formula  symmetry  system  functional  volume [A^3/atom]  observed
ordered Zr₀.₂₅Ti₀.₇₅S₂  No. 166  -  HSE06  20.7  -
scandium oxysulphide  No. 164  -1.5% uniaxial strain along [0001]  r2SCAN  13.5  unstrained Sc2O2S (P63/mmc): volume = 13.43 Å³/atom (diffraction)
CaAu2Ga3  P6/mmm  -  BLYP  21.6  -
Hf₂CrIn  No. 65  -  r2SCAN+rVV10  18.8  -
Sr3CaO4  Pm-3m  -  WC  16.2  -
carbon  No. 227  -1.2% uniaxial strain along [111]  LCBOP (force field)  5.6  unstrained C (Fd-3m): volume = 5.67 Å³/atom (293 K, diffraction)
SrGeSSe  No. 123  -  PET-OMat-S (machine-learned potential)  26.2  -
mercury oxide  No. 186  -  r2SCAN  17.1  HgO (Imm2): volume = 16.13 Å³/atom (diffraction)
In₂Ga₂AlAs₅  No. 160  -  r2SCAN  25.0  -
barium aluminum niobate  No. 123  -  MACE-MPA-0 (machine-learned potential)  13.4  -
zinc-blende magnesium selenide  No. 216  -  PET-OMat-S (machine-learned potential)  27.0  -
Ca2Cu3Sb  R-3m  -  r2SCAN  19.2  -
disodium peroxide  No. 194  -  r2SCAN  12.2  NaO (P-62m): volume = 12.48 Å³/atom (diffraction)
MgCu₂SiSeTe₃  No. 8  -  MACE-MPA-0 (machine-learned potential)  27.0  -
BaCaIn₂Al₂Te₈  No. 89  -1% biaxial strain in the (001) plane  PBEsol  33.3  -
SrScPt₂Ga₄  No. 38  -  r2SCAN  18.6  -
L12 Fe₃Pt  -  -  HSEsol  13.1  volume = 12.97 Å³/atom (diffraction)
Au2In2Te3Se  P1  -  r2SCAN  31.2  -
KGaGe  No. 194  -  PBEsol  27.4  -
HfTaVSi₆  No. 3  -  PET-OMAD-S (machine-learned potential)  14.2  -
Tl₂SnPbSe₃  No. 8  -  PET-MAD-S 1.6 (machine-learned potential)  31.1  -
ordered Rb₂S₀.₅Se₀.₅  No. 123  +1% biaxial strain in the (001) plane  HSE03+SOC  42.1  -
PbZn₃Se₂Te₂  No. 6  -  PBEsol  27.5  -
TiRhCuSn  No. 216  -  optB88-vdW  15.9  -
RaSrBr₄  No. 166  +3% biaxial strain in the (0001) plane  r2SCAN  38.4  -
disodium sulfide  No. 136  -  OFR2  27.1  Na2S (Fm-3m): volume = 23.39 Å³/atom (diffraction)
YLaSi₂  No. 26  -  r2SCAN  23.9  -
MgPb₃Sn₂Te₆  No. 12  at 4 GPa  HSE06  30.0  -
PNO  No. 9  +2% biaxial strain in the (001) plane  vdW-DF3-opt2  12.8  -
BaCu2S2  I41/amd  -  LDA  23.2  BaCu2S2 (Pnma): volume = 19.67 Å³/atom (diffraction)
CaCuIn₂  No. 63  at 0.5 GPa  PBEsol  21.3  CaCuIn2 (Cmcm) at ambient pressure: volume = 22.09 Å³/atom (diffraction)
CaZn2GaAl  Imm2  -  LDA  17.8  -